Computed values

Crystal  Symmetry  System  expt.  Functional  Remark  Result
BaGa2Se2Te2  Cccm  -  -  r2SCAN+SOC  -  mh* (harmonic average over directions) 0.549 m0
sodium tin gallium fluoride NaSnGaF6  P312  -  -  HSE06+BSE  -  binding energy of the lowest Q = 0 exciton 1.000 eV; energy of the first bright exciton 4.267 eV; real part of the complex refractive index at 589 nm with excitonic effects 1.782
barium mercury selenide BaHgSe2  Amm2  +2% [100] uniaxial strain  -  r2SCAN  -  lowest ω_opt(Γ) (< 0 if imaginary) 24.59 1/cm; average ε∞ 6.753; long-wavelength index of refraction (isotropic average) 2.599
Ti2TaNbCu8  C2/m  +2% biaxial strain in the (010) plane  -  rVV10  -  electronic density of states near the Fermi level (within about 0.4 eV) 0.458 states/eV per atom
Rb2AsPS4  P1  -  -  r2SCAN  -  cell volume per atom 31.5 Å³/atom
K3Al2GaSb3H3  Cm  -  -  MACE-MPA-0+D3(BJ) (machine-learned potential)  -  cell volume per atom 24.9 Å³/atom
nickel telluride Ni2Te  Cmcm  (010)-plane biaxial strain: +1%  -  rVV10  -  lowest ω_opt(Γ) (< 0 if imaginary) 73.17 1/cm
barium strontium niobium oxide Ba3SrNb2O9  P-3m1  (0001)-plane biaxial strain: +2.4%  -  PBEsol  -  lowest ω_opt(Γ) (< 0 if imaginary) -108.6 1/cm; average ε∞ 4.634; long-wavelength index of refraction (isotropic average) 2.153; optical birefringence (extraordinary minus ordinary) -0.101
In2GaBSbP3  Pmm2  -  -  PBEsol  -  longitudinal acoustic velocity (polycrystalline average) 5.106 km/s; transverse wave speed cT in a polycrystalline solid 2.875 km/s; θD^el 340.0 K
lanthanum palladium antimonide LaPd2Sb  R-3m  -  -  PBEsol  without LO-TO splitting  top zone-centre optical mode 176 1/cm
yttrium niobium oxide YNbO4  Cmmm  -  YNbO4 (monoclinic fergusonite, C2/c): band gap 4.56 eV (powder, 300 K, diffuse reflectance)  r2SCAN0  -  theoretical minimum direct band gap 5.125 eV
MoIr2Al intermetallic  P4/mmm  -  -  PBEsol  -  E_form -0.62 eV atom⁻¹
scheelite-type YVO4  -  -  YVO4 (I41/amd): band gap 3.8 eV  PBEsol  -  theoretical band gap 2.72 eV
BaTl2Te4  Cccm  -  -  PBEsol  -  electronic density of states near the Fermi level (within about 0.4 eV) 0.171 states/eV per atom
Ir2CuAl4 intermetallic  R-3m  +2.25% [1-100]/[11-20] shear strain  -  PBEsol  without LO-TO splitting  top zone-centre optical mode 371 1/cm
Ba2Mg4Se5S  C2  -  -  PBEsol  -  average ε∞ 5.937; long-wavelength index of refraction (isotropic average) 2.437
Ba2ZnH6  P-3m1  -1.2% biaxial strain in the (0001) plane  -  PBEsol  -  total (electronic + ionic) dielectric constant 15.2
Cd2OTe  I-42d  -  -  PET-OMat-S (machine-learned potential)  without LO-TO splitting  top zone-centre optical mode 376 1/cm
Na3PO4  I-42m  -  -  HSE06  -  cell volume per atom 13.6 Å³/atom
SbNSe  P21/c  -  -  HSE06+D3(BJ)  doubtful: the cell isn't fully relaxed  cell volume per atom 30.4 Å³/atom
LaIrCu intermetallic  P-6m2  -  -  PBEsol  -  bulk modulus B0 111 GPa
Sr2SH2  I4/mmm  -  -  PBEsol  -  single-crystal elastic constant C33 91.17 GPa; single-crystal elastic constant C44 14.87 GPa; isotropic Poisson ratio (VRH) 0.286; longitudinal acoustic velocity (polycrystalline average) 4.553 km/s; transverse wave speed cT in a polycrystalline solid 2.494 km/s; θD^el 314.4 K
PtRh3  Cmmm  -  -  PET-OMAD-S (machine-learned potential)  -  bulk modulus B0 298 GPa
Ni6AlSi  P4/mmm  -  -  PBEsol  -  electronic density of states near the Fermi level (within about 0.2 eV) 0.943 states/eV per atom; spin polarisation in the vicinity of the Fermi level -18.36 %; maximum spin magnetic moment on a single atom 0.113 μB
BaMg2As2O8  R-3  at 1.5 GPa  -  r2SCAN+D4  -  lowest ω_opt(Γ) (< 0 if imaginary) 92.96 1/cm; average ε∞ 3.047; long-wavelength index of refraction (isotropic average) 1.746; optical birefringence (extraordinary minus ordinary) -0.018
sodium iridium sulfide NaIrS2  R-3m  -  -  r2SCAN  -  average lattice thermal conductivity at 300 K 12.00 W/m-K; lattice thermal conductivity perpendicular to the c axis at 300 K 16.99 W/m-K; lattice thermal conductivity (κxx + κyy + κzz)/3 at 300 K with one isotope per element 12.07 W/m-K
Sr4Zn intermetallic  I4/m  -  -  PET-OMAD-S (machine-learned potential)  -  lowest ω_opt(Γ) (< 0 if imaginary) 44.09 1/cm
CrAu5  P2/m  -  -  BLYP  not the ground state  electronic density of states near the Fermi level (within about 0.2 eV) 0.411 states/eV per atom; spin polarisation in the vicinity of the Fermi level 4.79 %; maximum spin magnetic moment on a single atom 3.640 μB
InAlBSb3  Pmn21  -  -  r2SCAN  -  E_form 0.09 eV atom⁻¹
La2YSn intermetallic  P4/mmm  -  -  PBEsol  -  bulk modulus B0 50 GPa
rubidium lead phosphide Rb4PbP2  R-3m  -  -  LDA  without LO-TO splitting  top zone-centre optical mode 235 1/cm
SrLaAg2Bi2 intermetallic  P-3m1  -  -  PBEsol  without LO-TO splitting  top zone-centre optical mode 142 1/cm